Computed values

HgGe2Bi2 [P21/m] by r²SCAN+rVV10 → net spin moment 0.00 Bohr magnetons per atom
tetragonal Co3Ge4La4Rh [P-42m] by r²SCAN → cell volume per atom 21.3 Å3/atom
L10 NiPd [P4/mmm], (110) surface by GGA-PBEsol → surface energy σ 2.11 J m-2
orthorhombic InPTeZn [Pmn2_1] by HSE → computed energy band gap 1.67 eV
cubic As2Mg3 [Ia-3], (110) slab by r²SCAN → surface energy σ 0.75 J m-2
trigonal Ba6Ir5Ni5O30Rb4 [P-3m1], (01-11) slab by r²SCAN (remark: may be polar) → surface energy σ 0.69 J m-2
cubic Hf2N4V [Fd-3m] by r²SCAN → G 121 GPa, elastic modulus (E) 312 GPa
triclinic Li4NbO5 [P-1] by HSE → enthalpy of formation -2.18 eV per atom
orthorhombic Ag3Mg3Sc4 [Pmm2] by r²SCAN → cell volume per atom 21.1 Å3/atom
ZrMo2O7 [P21/c] by r²SCAN+rVV10 → enthalpy of formation -2.56 eV per atom
ZnIn2P2Te [Imm2] by HSE → computed direct gap Eg^dir 1.55 eV
monoclinic S3Si [P2_1/c] by r²SCAN+rVV10 → density ρ 2.16 g/cc, energy relative to competing phases 63 meV/atom, cohesive energy 4.01 eV per atom
orthorhombic Gd2O6U [Immm] by HSE → computed direct gap Eg^dir 3.12 eV
orthorhombic AuNbSn2 [Pmma] by r²SCAN → cell volume per atom 22.8 Å3/atom
monoclinic AsS5YZr [P2_1/c], without spin polarization by r²SCAN+rVV10 → density ρ 4.15 g/cc, cohesive energy 5.07 eV per atom
rhombohedral La8O28Tc3Ti5 [R-3m] by r²SCAN+U → enthalpy of formation -3.29 eV per atom
cubic FeRu6Sn14 [Im-3m], double counting: fixed, bands: r2scan, kelvin: 600 by r²SCAN+DMFT at 600 K with a fixed double counting, paramagnetic → gap in the paramagnetic DMFT spectral function 0.0 eV, DMFT mass renormalization 1.40, DMFT-calculated electronic heat capacity coefficient per f.u. 28.0 mJ/(mol K²), maximum persistent local magnetic moment along one axis in the paramagnetic state (DMFT) 0.88 Bohr magnetons, largest DMFT instantaneous on-site magnetic moment (z component) 1.77 Bohr magnetons
trigonal AlC4NSi4 [P3m1], compare: mixture by RPBE against the same mixture relaxed again → RPBE formation energy with respect to the mixture of competing phases 24 meV/atom
Ba4BiFe5O13 [P63mc], (10-14) surface by r²SCAN (remark: may be polar) → surface energy σ 0.78 J m-2
hexagonal BiSb2Se5 [P6_3/mmc] by r²SCAN+rVV10 → enthalpy of formation -0.22 eV per atom
cubic perovskite BaBiO3 by r²SCAN → cell volume per atom 16.7 Å3/atom; vs expt.: BaBiO3 (C2/m): volume 16.42 Å³/atom (diffraction)
tetragonal Cr3Mn2 [I4/mmm], (103) slab by r²SCAN+rVV10 → vacuum work function 4.30 eV
tetragonal Hg2ScSn [I4/mmm], (112) slab by r²SCAN+rVV10 → surface energy σ 0.77 J m-2
monoclinic Ga3InS6 [Pc] by r²SCAN+rVV10 → net spin moment 0.00 Bohr magnetons per atom
orthorhombic Mn7Sn [Amm2] by r²SCAN → cell volume per atom 15.9 Å3/atom
Ca2CuZn2N3 [C2/c], no spin by r²SCAN → enthalpy of formation -0.51 eV per atom
WNiSi [Pnma] by r²SCAN → bulk modulus B0 265 GPa
chalcopyrite GeMgP2 by r²SCAN+rVV10 → net spin moment 0.00 Bohr magnetons per atom
cubic Co2Mg3 [P4_132] by revTPSS → cell volume per atom 15.2 Å3/atom
SrMn2PtTe6 [C2/m] by r²SCAN → maximum local moment m_max 4.19 Bohr magnetons, saturation magnetization 0.31 T, absolute DOS spin polarization at EF 96 %, energetic preference for ferromagnetism over the lowest-lying alternative ordering 11 meV per magnetic atom
monoclinic O6SnTi2 [P2_1/c] by r²SCAN+rVV10 → net spin moment 0.00 Bohr magnetons per atom
orthorhombic InN3SiSn [Pca2_1] by r²SCAN+rVV10 → cell volume per atom 14.7 Å3/atom